First-principles data

- TiCr2O6 (P4_2/mnm): DFT (r2SCAN) net moment 0.44 μB/atom
- MoNbCN (P3m1): DFT-PBEsol density of states within about 0.2 eV of the Fermi level 0.190 states/eV per atom, mean Fermi velocity 3.587 10⁵ m/s
- CaVAsBr (Pmm2): DFT-PBEsol net moment 0.75 μB/atom
- LaCo2P2 (I4/mmm), on the lattice of LaRu2P2: DFT-PBEsol net moment 0.32 μB/atom; vs measured: LaCo2P2 (I4/mmm): net moment = 0.184 μB/atom (at 2 K, from Arrott plots of the magnetisation, on a single crystal)
- Al4P3As (R3m): MACE-MPA-0 (machine-learned potential) energy of formation -0.59 eV/atom
- TlAlPAs (P3m1), same cell size and shape as InAlPAs: PET-MAD-S 1.6+D3(BJ) (machine-learned potential) bulk modulus 75 GPa
- Hf2ZrTiO8 (Cmm2): PET-MAD-S 1.6 (machine-learned potential) volume 12.1 Å³/atom
- ordered Ta0.5Nb0.5P (Imm2), ε_biax = -1.6% in the (001) plane: DFT-PBE volume 15.7 Å³/atom
- ordered W0.25Mo0.75O3, 2D slab, in-plane strain: +2%, biaxial: DFT (LDA) (remark: doubtful) ionization energy 8.99 eV
- CoC2N2S2, 2D slab, uniaxial strain εyy = +6%, y in-plane and ⊥ shortest lattice vector: MACE-MPA-0 (machine-learned potential) (remark: without LO-TO splitting) top optical phonon 2042 cm-1
- NiPt (P-6m2): DFT-PBEsol net moment 0.51 μB/atom; vs measured: NiPt (disordered, Fm-3m): saturation moment per atom = 0.25 μB (disordered, vibrating sample magnetometer)
- ScGe2SbSe5 (P3m1): rev-vdW-DF2 volume 24.1 Å³/atom
- ordered Mg0.25Cd0.25Zn0.5S (Amm2): PET-OMat-S (machine-learned potential) energy of formation -0.91 eV/atom
- AlBAs2 (R3m), -1.5% uniaxial strain along [0001]: PET-OMAD-S (machine-learned potential) lowest optical phonon at the zone centre (negative if imaginary) 79.27 cm⁻¹
- ordered Ge0.5Sn1.5SiN4 (C2): DFT-PBEsol lattice constant a 9.760 Å, lattice constant b 7.140 Å, lattice constant c 6.799 Å, density 5.755 g/cm³, mean distance to the nearest neighbour 1.816 Å, β of the conventional cell 133.3 °
- ordered In0.5Ga0.5Se (R3m): optB88-vdW volume 28.7 Å³/atom
- Si2GeO6 (C222), ε_biax = +2% in the (010) plane: PET-MAD-S 1.6 (machine-learned potential) energy relative to the unstrained cell 6.729 meV/atom, mean in-plane stress, positive in tension 3.645 GPa
- Ag2ZnSiSe4 (P-3m1): PBEsol+D3(BJ) (remark: doubtful: it includes the strain energy of another functional's geometry) energy of formation -0.03 eV/atom
- AlBNAs (Pmm2): DFT-PBEsol volume 12.2 Å³/atom
- Sn2GePb5 (Pmm2): DFT-PBE density of states within about 0.2 eV of the Fermi level 0.227 states/eV per atom
- rutile titanium dioxide (P4_2/mnm): DFT-PBE lattice constant a 4.645 Å, lattice constant c 2.965 Å, density 4.146 g/cm³, mean distance to the nearest neighbour 1.959 Å; vs measured: a = 4.58, c = 2.95 Å (rutile), density = 4.25 g/cm³ (rutile, from X-ray cell)
- Fe2Co2Ni (R3m), -4.5% biaxial strain in the (0001) plane: DFT-PBE lattice constant a 2.396 Å, lattice constant c 31.70 Å, density 9.110 g/cm³, mean distance to the nearest neighbour 2.396 Å, shortest distance from Fe to its first shell of neighbours 2.396 Å, longest distance from Fe to its first shell of neighbours 2.591 Å
- SnGeSi (P3m1), -1.2% [0001] uniaxial strain: PET-MAD-S 1.6 (machine-learned potential) volume 25.7 Å³/atom
- ordered Mg0.5Cd0.5Al2O4 (F-43m): DFT-PBE calculated smallest direct gap 3.498 eV
- ordered HgS0.5Se0.5 (P3m1): SevenNet-0 (machine-learned potential) volume 29.0 Å³/atom
- MgIn2HfO6 (P-3m1), +2.25% [11-20] uniaxial strain: DFT-PBEsol calculated smallest direct gap 1.470 eV
- VSnS4 (Cmmm): DFT-PBE net moment 0.18 μB/atom
- InGa2N3 (Cm), ε_biax = -2% in the (100) plane: DFT-PBE volume 12.8 Å³/atom
- cubic SrF2 (Fm-3m): DFT (LDA) (remark: doubtful) hole mass (harmonic mean over directions) 2.024 m_e
- WSSe (P-3m1), +2% [11-20] uniaxial strain: DFT (LDA) calculated band gap 0.63 eV; vs measured: WSSe (P3m1): optical gap = 1.84 eV (film, 1 layer, photoluminescence band centre)
- RuIrCuPt (P4mm): SevenNet-l3i5 (machine-learned potential) lowest optical phonon at the zone centre (negative if imaginary) 74.80 cm⁻¹
- β-titanium: DFT-PBEsol volume 16.4 Å³/atom; vs measured: volume = 17.68 Å³/atom (298 K, diffraction)